Computed values

- orthorhombic AsSbSe₃ [Pnma], Sn(Sb), 1 in 8: rVV10 unit-cell edge length a 13.06 Å, unit cell dimension b 3.932 Å, c-axis lattice parameter 10.60 Å, avg. dopant–NN distance (5 neighbors) 2.987 Å, volumetric strain based on volume per atom -0.453 %
- monoclinic GeSi₃O₈ [C2/m], N(O) (site 2 of 3), 4.17% N: DFT (PBEsol) unit-cell edge length a 8.505 Å, unit cell dimension b 5.485 Å, c-axis lattice parameter 4.260 Å, avg. dopant–NN distance (3 neighbors) 1.836 Å, volumetric strain based on volume per atom 0.543 %
- L12 LuPd₃, Li(Pd), 1 in 24: DFT (PBEsol) unit-cell edge length a 4.017 Å, avg. dopant–NN distance (12 neighbors) 2.832 Å, volumetric strain based on volume per atom -0.069 %
- orthorhombic SnSi₃O₈ [Immm], Bi(Sn), 1 in 4: r2SCAN meta-GGA unit-cell edge length a 5.682 Å, unit cell dimension b 6.050 Å, c-axis lattice parameter 6.308 Å, avg. dopant–NN distance (6 neighbors) 2.105 Å, volumetric strain based on volume per atom 2.018 %
- cubic CoNi₃Si₈ [Pm-3m], Al(Si), 1 in 16: DFT (PBE) unit-cell edge length a 5.413 Å, avg. dopant–NN distance (4 neighbors) 2.387 Å, volumetric strain based on volume per atom 0.439 %
- hexagonal CuBi [P6₃/mmc]: DFT (PBEsol) unit-cell edge length a 4.343 Å, c-axis lattice parameter 5.090 Å, ρ 10.88 g/cm3, mean NN distance 2.679 Å, min. internuclear distance 2.545 Å
- macedonite (lead titanate), H(O) (next to 1 Ti), 16.7% H: DFT (PBEsol) unit-cell edge length a 3.919 Å, c-axis lattice parameter 3.961 Å, d_avg (doped site to nearest atom) 2.030 Å, volumetric strain based on volume per atom -3.331 %
- Fe [I4/mmm], Ni substituting for Fe, under +3% of biaxial strain in the (001) plane, 3.12% Ni: DFT (PBE) unit-cell edge length a 2.914 Å, c-axis lattice parameter 2.764 Å, avg. dopant–NN distance (14 neighbors) 2.649 Å, volumetric strain based on volume per atom 0.563 %
- C15 TiCo2 [Fd-3m], Ni substituting for Co, 1 in 16: DFT (PBEsol) unit-cell edge length a 6.557 Å, avg. dopant–NN distance (6 neighbors) 2.329 Å, volumetric strain based on volume per atom 0.193 %
- hexagonal silver oxide: DFT (PBE) unit-cell edge length a 3.197 Å, c-axis lattice parameter 4.976 Å; vs expt.: a = 3.072, c = 4.941 Å (CdI2 type (C6), high-pressure phase)
- Nb5C2N3 [Cm]: r2SCAN meta-GGA unit-cell edge length a 7.724 Å, unit cell dimension b 8.981 Å, c-axis lattice parameter 10.03 Å
- trigonal MgYAg [P31m]: r2SCAN meta-GGA unit-cell edge length a 7.706 Å, c-axis lattice parameter 4.106 Å
- rock salt tin selenide [Fm-3m]: DFT (PBEsol) unit-cell edge length a 5.941 Å, ρ 6.262 g/cm3, mean NN distance 2.970 Å, average distance between Se and its 6 nearest neighbours 2.970 Å; vs expt.: a = 6.023 Å (NaCl type); SnSe (Pnma): density = 6.179 g/cm³
- monoclinic In₄Ga₃AlN₈ [Pm]: DFT (PBE) unit-cell edge length a 5.875 Å, unit cell dimension b 3.376 Å, c-axis lattice parameter 11.05 Å, ρ 6.117 g/cm3, mean NN distance 2.012 Å, lattice angle β of the conventional cell 90.03 deg
- perovskite BaZrS3 [Pnma]: r2SCAN meta-GGA unit-cell edge length a 8.798 Å, unit cell dimension b 3.900 Å, c-axis lattice parameter 14.44 Å; vs expt.: a = 7.056, b = 9.962, c = 6.996 Å (distorted perovskite (GdFeO3 type), single crystal, 100 K, Pnma setting, single-crystal X-ray diffraction, on the paper's own axes)
- nickel, Au(Ni), 1 in 27: DFT (PBEsol) unit-cell edge length a 3.493 Å, avg. dopant–NN distance (12 neighbors) 2.524 Å, volumetric strain based on volume per atom 2.514 %